Calculations on Pb2KCl5 (Cmmm, no. 65) with r2SCAN+rVV10 yield a net magnetic moment of 0.0 μB per atom.
Calculations on Li7Pt2As3 (P3m1) with DFT-PBE yield a net magnetic moment of 0.0 μB per atom.
Calculations on Er2Ba3O6 (R-3c, no. 167) with DFT (r2SCAN) (remark: 4f moments left out) yield a net magnetic moment of 0.0 μB per atom.
Calculations on LuNaTe2 (Fd-3m, no. 227) with DFT-PBE yield a net magnetic moment of 0.0 μB per atom.
Calculations on Si6C8N3F15 (P3, no. 143) with r2SCAN+rVV10 yield a net magnetic moment of 0.0 μB per atom.
Calculations on MnSbO4 (I4_1md, no. 109) with r2SCAN+U (remark: the magnetic order is undecided) yield a net magnetic moment of 0.7 μB per atom.
With DFT (r2SCAN), we obtain for AgCsF5 (P2_1, no. 4) a net magnetic moment of 0.0 μB per atom.
Calculations on FeCrP2 (P2_1/m, no. 11) with DFT (r2SCAN) yield a net magnetic moment of 0.0 μB per atom.
Calculations on CuMn2NaAs2 (Amm2, no. 38) with DFT (r2SCAN) yield a net magnetic moment of 0.0 μB per atom.
Calculations on Al8Os4Ca (I4/mmm, no. 139) with DFT (r2SCAN) yield a net magnetic moment of 0.0 μB per atom.
Calculations on CrLi2H7 (I4/mmm, no. 139) with DFT (r2SCAN) yield a net magnetic moment of 0.0 μB per atom.
Calculations on WTa3S8 (R3m, no. 160) with r2SCAN+rVV10 yield a net magnetic moment of 0.0 μB per atom.
Calculations on YSbO3 (Pnma, no. 62) with DFT (r2SCAN) yield a net magnetic moment of 0.0 μB per atom.
With DFT (r2SCAN), we obtain for CuEuSb (P6_3/mmc, no. 194) a net magnetic moment of 2.3 μB per atom. In experiments on CuEuSb (P63/mmc), the saturation moment per atom is 2.067 μB (hexagonal ABC-type layered, single crystal, 2 K, magnetisation).
Calculations on chalcostibite CuSbS2 (Pnma, no. 62) with r2SCAN+D4 yield a net magnetic moment of 0.0 μB per atom.
Calculations on NaTl2LuF6 (C2/m) with DFT (r2SCAN) yield a net magnetic moment of 0.0 μB per atom.
With DFT (r2SCAN), we obtain for GaCr4MoSi2 (I4/mcm, no. 140) a net magnetic moment of 0.1 μB per atom.
Calculations on Cs2KLuF6 (Fm-3m) with DFT-PBE yield a net magnetic moment of 0.0 μB per atom.
With DFT (r2SCAN), we obtain for NaTlS2 (Pna21) a net magnetic moment of 0.0 μB per atom.
With r2SCAN+U, we obtain for Mn2LaAsF4 (P3m1, no. 156) a net magnetic moment of 0.0 μB per atom.
Calculations on Y2MgGe2 (P4/mbm) with DFT (r2SCAN) yield a net magnetic moment of 0.0 μB per atom.
With DFT (r2SCAN), we obtain for BaPtSn (Pnma) a net magnetic moment of 0.0 μB per atom.
With DFT (r2SCAN), we obtain for Ni3Co2Mn4Mg (Pm, no. 6) a net magnetic moment of 1.8 μB per atom.
Calculations on ReVCl6 (P-31m, no. 162) with r2SCAN+U yield a net magnetic moment of 0.8 μB per atom.
With DFT (r2SCAN), we obtain for InPd2LiO6 (C2/m, no. 12) a net magnetic moment of 0.0 μB per atom.
Calculations on Cr2FeKSe4 (R-3m, no. 166) with DFT (r2SCAN) yield a net magnetic moment of 0.4 μB per atom.
With DFT (r2SCAN), we obtain for ScS (P63/mmc) a net magnetic moment of 0.0 μB per atom.
With DFT (r2SCAN), we obtain for RhLi3O3 (P-31c, no. 163) a net magnetic moment of 0.0 μB per atom.
Calculations on TiBAsO6 (P-1, no. 2) with hybrid DFT (HSE06) yield a net magnetic moment of 0.0 μB per atom.
Calculations on PbPd2Gd2 (P4/mbm, no. 127) with DFT-PBE yield a net magnetic moment of 0.0 μB per atom.
Calculations on Be4BaO5 (C2/m, no. 12) with DFT (r2SCAN) yield a net magnetic moment of 0.0 μB per atom.
With DFT (r2SCAN), we obtain for LiYMn2S4 (P2/m) a net magnetic moment of 0.0 μB per atom.